With HSE06, we obtain for In2SnO5 in Cmcm a lattice constant a of 4.002 Å, a lattice constant b of 10.71 Å, a lattice constant c of 10.49 Å, a density of 6.324 g/cm³, a mean distance to the nearest neighbour of 2.061 Å and a shortest distance between two atoms of 1.991 Å.
With r2SCAN, we obtain for a S dopant on an O site (S_O) (next to 1 Ge) in monoclinic CaTiGeO5 in C2/c, monoclinic (substitution level 1/20) a lattice constant a of 6.725 Å, a lattice constant b of 9.019 Å, a lattice constant c of 7.274 Å, a mean distance from the doped site to its nearest neighbour of 2.102 Å and a change in volume per atom of 3.810 %.
With r2SCAN, we obtain for rhombohedral BaAgZn2 in R3m, rhombohedral a lattice constant a of 4.512 Å and a lattice constant c of 17.44 Å.
Calculations on trigonal Hf2Ta2CN3 in P-3m1, trigonal with r2SCAN yield a lattice constant a of 3.077 Å, a lattice constant c of 10.91 Å, a density of 14.34 g/cm³, a mean distance to the nearest neighbour of 2.234 Å and a shortest distance between two atoms of 2.221 Å.
With r2SCAN, we obtain for Ba3ZrRu2O9 in P63/mmc a lattice constant a of 5.801 Å and a lattice constant c of 14.30 Å. In the lab, Ba3ZrRu2O9 (P63/mmc) shows a = 5.783, c = 14.251 Å (diffraction).
Calculations on orthorhombic Sc20TaGe11 in Amm2, orthorhombic with r2SCAN yield a lattice constant a of 11.80 Å, a lattice constant b of 13.90 Å and a lattice constant c of 7.908 Å.
With r2SCAN, we obtain for trigonal Sr2Mg6Zn3 in P31m, trigonal a lattice constant a of 8.576 Å and a lattice constant c of 4.448 Å.
Calculations on a Sn dopant on an As site (Sn_As) (next to 4 Al) in rhombohedral ordered Ga0.25Al0.75As0.5Sb0.5 in R3m, rhombohedral (substitution level 1/8) with r2SCAN yield a lattice constant a of 4.212 Å, a lattice constant c of 41.50 Å, a mean distance from the doped site to its 4 nearest neighbours of 2.623 Å and a change in volume per atom of 1.681 %.
Calculations on tetragonal Sr2Rh4PdSb3 in P-4m2, tetragonal with r2SCAN yield a lattice constant a of 4.428 Å and a lattice constant c of 10.83 Å.
With PBEsol, we obtain for a Ni dopant on a Pd site (Ni_Pd) (site 3 of 3) in trigonal Co11Pd3 in P3m1, trigonal (11.1% Ni doping) a lattice constant a of 2.541 Å, a lattice constant c of 28.39 Å, a mean distance from the doped site to its 12 nearest neighbours of 2.551 Å and a change in volume per atom of -0.980 %.
Calculations on monoclinic Ca2MnSbO6 in C2/m, monoclinic with r2SCAN (remark: not the ground state) yield a lattice constant a of 9.644 Å, a lattice constant b of 5.400 Å and a lattice constant c of 5.393 Å.
Calculations on an As dopant on a P site (As_P) in tetragonal MgPt5P in P4/mmm, tetragonal (substitution level 1/4) with r2SCAN yield a lattice constant a of 3.922 Å, a lattice constant c of 6.992 Å, a mean distance from the doped site to its 8 nearest neighbours of 2.491 Å and a change in volume per atom of 1.112 %.
With rVV10, we obtain for Ge4Sb4S5Te5 in P1 a lattice constant a of 4.112 Å, a lattice constant b of 7.073 Å and a lattice constant c of 17.74 Å.
Calculations on rhombohedral ZnSb2Te in R3m, rhombohedral with r2SCAN+D3(BJ) yield a lattice constant a of 4.237 Å and a lattice constant c of 23.96 Å.
Calculations on a Ba dopant on a La site (Ba_La) in rhombohedral LaRuCo2 in R3m, rhombohedral (substitution level 1/8) with PBEsol yield a lattice constant a of 4.124 Å, a lattice constant c of 15.01 Å, a mean distance from the doped site to its 2 nearest neighbours of 2.922 Å and a change in volume per atom of 1.125 %.
Calculations on an In dopant on an Al site (In_Al) in chalcopyrite CuAlTe2 (substitution level 1/8) with r2SCAN yield a lattice constant a of 6.069 Å, a lattice constant c of 12.05 Å, a mean distance from the doped site to its 4 nearest neighbours of 2.793 Å and a change in volume per atom of 1.304 %.